Computed values

AgAl2Cl7 in P2/c, monoclinic
functional: r2SCAN+rVV10
net magnetic moment: 0.00 μB per atom

Y2In3N5 in Cmc21, orthorhombic
functional: r2SCAN meta-GGA
volume: 16.5 Å³ per atom

Li4TeI2 in P-42m, tetragonal
functional: DFT (PBE)
volume: 39.9 Å³ per atom

RbTaF6 in Fm-3m
functional: r2SCAN meta-GGA
bulk modulus: 14 GPa

V3RhB4 in Pmmm, orthorhombic
functional: DFT (PBE)
volume: 9.3 Å³ per atom

sodium ferrite in P41212, tetragonal
functional: PBE+U
largest atomic moment: 3.59 μB
magnetisation: 0.00 T
lead of parallel spins over the best other order: -345 meV per magnetic atom
experimental value: NaFeO2 (R-3m): saturation moment per atom = 1.25 μB (in a saturating field, pulsed-field magnetization to 25 T); NaFeO2 (β, Pna21): ordered moment = 4.2 μB (for Fe, 290 K)

PtI4 in I41/a
functional: r2SCAN+rVV10
formation energy: -0.17 eV per atom
experimental value: PtI4 (phase not stated): formation enthalpy = -72.8 kJ/mol (298 K)

Cs5CuSe3 in R3m, rhombohedral
functional: DFT (PBE)
density: 3.62 g/cm³
cohesive energy: 2.61 eV/atom

bismuth oxyfluoride in P3121, trigonal
functional: DFT (PBE)
volume: 16.4 Å³ per atom
experimental value: BiOF (P4/nmm): volume = 14.57 Å³/atom (diffraction)

AuAlS2 in R-3m, rhombohedral
functional: r2SCAN+rVV10
formation energy: -0.85 eV per atom

Sr(OH)2·H2O in Cm
functional: r2SCAN+rVV10
density: 2.84 g/cm³
energy above competing phases: 31 meV/atom
cohesive energy: 4.13 eV/atom

NaTi2VO6 in Amm2
functional: r2SCAN meta-GGA
volume: 12.3 Å³ per atom

Tl2PdBr5Cl in I4mm
functional: HSE06 hybrid DFT
computed least direct gap: 1.26 eV

selenium dioxide in Ama2, orthorhombic
functional: HSE06 hybrid DFT
computed least direct gap: 5.45 eV

Ca5I2O12 in P1, triclinic
functional: DFT (PBE)
volume: 14.0 Å³ per atom

Na2GeTaO5F in Pc, monoclinic
functional: r2SCAN meta-GGA
bulk modulus: 114 GPa